Calculated properties

| Compound | Space group | Case | Functional | Remark | Result | expt. |
|---|---|---|---|---|---|---|
| hafnium niobium vanadium carbide HfNb<sub>2</sub>VC<sub>4</sub> | R3m, rhombohedral | +1% biaxial strain in the (0001) plane | DFT-PBE | - | strain along the (0001) plane normal -0.663 % | - |
| chromium boride CrB | Cmcm, orthorhombic | +1% uniaxial strain along [010] | PET-OMat-S (machine-learned potential) | - | elastic strain energy 1.249 meV atom⁻¹; axial stress under uniaxial loading (tensile positive) 4.892 GPa | - |
| SnGeSi<sub>4</sub> | P3m1, trigonal | +1.5% uniaxial strain along [1-100] | DFT-r2SCAN | without LO-TO splitting | highest phonon wavenumber at q = 0 (without LO–TO splitting) 474 cm⁻¹ | - |
| MoAl<sub>12</sub> intermetallic | Im-3, cubic | -1% uniaxial strain along [111] | DFT-PBEsol | - | a 7.525 Å; volumetric mass density 3.272 g/cm³; average nearest-neighbor distance ⟨d<sub>NN</sub>⟩ 2.710 Å; shortest center-to-vertex distance in the Al coordination polyhedron 2.703 Å; maximum first-shell Al–neighbour separation r<sub>max</sub> 2.883 Å; average Poisson strain 0.270 % | unstrained MoAl12 (Im-3): density = 3.28 g/cm³ (pycnometric); unstrained MoAl12 (body-centred cubic, Im-3): a = 7.575 Å |
| Fe6Co2PtNi3 | Pm | - | DFT-PBE | - | a 5.764 Å; unit cell dimension b 3.573 Å; unit-cell parameter c 7.225 Å; volumetric mass density 9.674 g/cm³; average nearest-neighbor distance ⟨d<sub>NN</sub>⟩ 2.498 Å; lattice angle β of the conventional cell 108.1 ° | - |
| orthorhombic CaTiO3 | Pnma | -1% biaxial strain in the (001) plane | DFT-r2SCAN | - | a 5.406 Å; unit cell dimension b 7.563 Å; unit-cell parameter c 5.417 Å; volumetric mass density 4.077 g/cm³; average nearest-neighbor distance ⟨d<sub>NN</sub>⟩ 2.028 Å; shortest center-to-vertex distance in the Ti coordination polyhedron 1.940 Å | CaTiO3 (orthorhombic GdFeO3-type perovskite, Pnma): a = 5.38, b = 5.443, c = 7.641 Å (single crystal, 300 K, Pbnm setting, single-crystal X-ray diffraction, on the paper's own axes); unstrained CaTiO3 (perovskite, Pnma): density = 4.01 g/cm³ (from specific gravity) |
| mercury zinc sulfide HgZn<sub>3</sub>S<sub>4</sub> | P3m1, trigonal | - | DFT (LDA) | - | hole effective mass m<sub>h</sub>* harmonically averaged over directions 0.328 m_0 | - |
| trigonal Te | - | - | DFT-PBE | - | computed minimum direct energy gap 0.203 eV | band gap = 0.33 eV |